C9H4BrN3S2 (P21/c): theory against experiment

### Volume
| source | value | notes |
|---|---|---|
| HSE06+D3 | 13.6 Å³/atom | calculated |
| r2SCAN+D3(BJ) | 12.95 Å³/atom | calculated |
| rVV10 | 12.86 Å³/atom | calculated |
| r2SCAN+rVV10 | 12.78 Å³/atom | calculated |
| experiment | 13.59 Å³/atom | 293 K, diffraction |